crystal; symmetry; case; functional; remark; result; experimental value
Nb2Sn3S10; C2/m; -; HISS; -; calculated direct band gap 0.669 eV; -
LiScIrSb; #216; -; DFT-r2SCAN; -; calculated direct band gap 1.253 eV; -
HfPt2Se3Te3; #8; -; r2SCAN+D3(BJ); doubtful: the gap is so narrow that the bands may be crossed or inverted; calculated direct band gap 0.531 eV; -
In2O3; #12; -; DFT-r2SCAN; -; calculated direct band gap 1.570 eV; In2O3 (cubic, Ia-3): band gap = 2.8 eV (direct)
TiGeO4; I-4m2; (100) surface, 3.7 Å film; DFT-HSE06; -; calculated direct band gap 5.608 eV; -
InGa2As2Sb (100); #119; 6.3 Å film; HSE12; -; calculated direct band gap 1.217 eV; -
Hf2ZrS2Se4; #12; 2D sheet, 1 layer; HSE06+D3; -; "calculated direct band gap 1.493 eV; hole conductivity effective mass (directional harmonic mean) 0.209 m_e"; -
In2Ga2S3Se3; #5; -; DFT-HSE06; doubtful; calculated direct band gap 0.782 eV; -
Al2O3 (010); #15; 11.5 Å film; HSEsol; -; calculated direct band gap 5.280 eV; bulk Al2O3 (R-3c): band gap = 9.0 eV
Cs3Rb2I5; -; (100) surface slab, about 8 Å thick ({211} on the underlying cubic axes), with Tl for the outermost Cs; sX-LDA; -; calculated direct band gap 2.569 eV; -
CdZn2S3; R3m; (11-20) surface, 5.8 Å film; DFT-HSE06; -; calculated direct band gap 3.353 eV; -
CuCoS2 (11-20); #166; 14.9 Å film; HISS; -; calculated direct band gap 1.874 eV; -